Simulation summary

## In2GaScN4 [Amm2, #38]
r2SCAN-L results
volume: 14.3 Å³ per atom

## BaSiP2O8 [C2/m, #12], -1.6% biaxial strain in the (001) plane
r2SCAN results
volume: 12.2 Å³ per atom

## Pt3AuPd2Cu6 [I4mm, #107]
r2SCAN results
volume: 13.6 Å³ per atom

## NaAg2LaP2 [P-3m1, #164]
PBEsol results
volume: 20.5 Å³ per atom

## WMo2O8 [C2/m]
MACE-MPA-0 (machine-learned potential) results
volume: 17.8 Å³ per atom

## YScAu2Sn2 [P3m1]
r2SCAN results
volume: 22.5 Å³ per atom

## CaNiN [P42/mmc, #131]
r2SCAN results
volume: 14.6 Å³ per atom
observed: volume = 14.98 Å³/atom (diffraction)

## C4H5N3Te [P-1]
rVV10 results
volume: 11.5 Å³ per atom